[DFT (LDA)] orthorhombic BInN₂ (space group Pmmn, #59): directional harmonic mean hole mass ⟨1/mh*⟩⁻¹ = 0.313 mₑ
[DFT (r2SCAN)] rhombohedral Bi₂GeTe₄ (space group R3m, #160), at the lattice parameters of GeIn₂Te₄: calculated band gap = 0.15 eV; vs measured: unstrained Bi2GeTe4 (R-3m): band gap 0.2 eV (0 K)
[DFT (r2SCAN)] tetragonal AlGa₂N₄Y (space group I4̄, #82), uniaxially strained by -0.8% along [001]: volume = 12.6 Å³ per atom
[MACE-MPA-0 (machine-learned potential)] orthorhombic Nb₅Ta₃ (space group Pmmm, #47): ΔHf = 0.00 eV/atom
[DFT (PBE)] chalcopyrite MgSiN2 (space group I-42d), +2.25% biaxial strain in the (001) plane: lowest zone-centre optic mode frequency (negative when imaginary) = 264.7 cm-1, ε∞ (isotropic average) = 4.501
[PET-OMAD-S (machine-learned potential)] cubic BiN₂PSr₆ (space group Fm3̄m, #225): ΔHf = -0.90 eV/atom
[PET-MAD-S 1.6 (machine-learned potential)] hexagonal hafnium carbide (space group P6₃/mmc, #194), starting from the wurtzite structure: GH = 107.3 GPa, Hill Young's modulus EH = 266.1 GPa, energy difference ΔE vs. the rock salt (B1) structure = 247.7 meV/atom, ν_VRH = 0.240; vs measured: HfC (Fm-3m): Poisson's ratio 0.18 (298 K); HfC (face-centered cubic, Fm-3m): Young's modulus 425 GPa; HfC (rock salt, Fm-3m): shear modulus 179 GPa
[DFT (PBEsol)] Ni2Cu3 (space group C2/m), +2% biaxial strain in the (001) plane, other dimensions held: calculated band gap = 0.00 eV
[EAM (force field)] Ag (space group R-3m), -1.5% uniaxial strain along [1-100]: strain energy = 1.238 meV/atom, uniaxial stress (+ tensile, − compressive) = -1.532 GPa
[SCAN] orthorhombic GaIn₂Sb₃ (space group Imm2, #44), uniaxially strained by -3% along [010]: calculated band gap = 0.00 eV
[DFT (PBEsol)] ScAlN2 (space group C2/m): static dielectric constant = 41.2
[PET-OMAD-S (machine-learned potential)] MgZn3O4 (space group P3m1), +1.2% biaxial strain in the (0001) plane: strain energy = 2.173 meV/atom, mean in-plane normal stress in the tension-positive convention = 2.419 GPa
[DFT (LDA)] hexagonal NbS₈W₃ (space group P6̄m2, #187), (0001)-plane biaxial strain: -2%: near-Fermi-level density of states (DOS, window half-width ≈ 0.4 eV) = 0.188 states/eV per atom, strain energy = 13.82 meV/atom, mean in-plane normal stress in the tension-positive convention = -6.663 GPa
[SevenNet-l3i5 (machine-learned potential)] rhombohedral CdGe₂HgSr₄ (space group R3̄m, #166), (112̄0)-plane biaxial strain: -1%: strain energy = 1.004 meV/atom, mean in-plane normal stress in the tension-positive convention = -0.549 GPa
[hybrid DFT (HSE06)] baddeleyite-type TiO2 (space group P21/c), at 8 GPa: calculated band gap = 3.71 eV; vs measured: TiO2 (anatase, I41/amd) at ambient pressure: band gap 3.23 eV
[DFT (PBEsol)] LaScTiBiO6 (space group Pm): unit cell dimension a = 5.191 angstrom, lattice parameter b = 3.515 angstrom, cell parameter along the c axis = 7.710 angstrom, calculated density = 6.335 g cm⁻³, mean nearest-neighbor separation = 1.998 angstrom, lattice angle β of the conventional cell = 90.20 °
[PBE0@PBE] monoclinic BrCl₂La (space group Pm, #6): calculated band gap = 6.87 eV
[DFT (PBEsol)] cubic Ag₂CdMg (space group Fm3̄m, #225): volume = 17.9 Å³ per atom; vs measured: volume 18.29 Å³/atom (diffraction)
[DFT (PBE)] tetragonal CuInLa₂ (space group P4/mmm, #123): calculated density = 6.835 g cm⁻³, mean nearest-neighbor separation = 3.247 angstrom, unit cell dimension a = 3.744 angstrom, cell parameter along the c axis = 7.906 angstrom, ⟨d⟩ from the In site to its 14 NNs = 3.594 angstrom
[PET-OMAD-S (machine-learned potential)] monoclinic Ge₃Sn (space group P2₁/m, #11), (001)-plane biaxial strain: +0.8%: strain energy = 1.017 meV/atom, mean in-plane normal stress in the tension-positive convention = 0.787 GPa
[DFT (r2SCAN)] orthorhombic silica (space group Pccn, #56), biaxially strained by +3% in the (100) plane, cell otherwise fixed (remark: doubtful): strain energy = 20.37 meV/atom
[HSE06@PBE] trigonal Ge₂SeSnTe₂ (space group P3m1, #156): calculated lowest direct bandgap = 0.514 eV
[DFT (PBE)] rhombohedral AuO₂V (space group R3̄m, #166): mean nearest-neighbor separation = 2.160 angstrom, unit cell dimension a = 2.834 angstrom, ⟨d⟩ from the V site to its 6 NNs = 1.936 angstrom
[PET-OMat-S (machine-learned potential)] tetragonal trimolybdenum phosphide (space group I4̄2m, #121), (001)-plane biaxial strain: -2.4%: volume = 14.3 Å³ per atom; vs measured: unstrained Mo3P (I-42m): volume 14.46 Å³/atom (173 K, diffraction)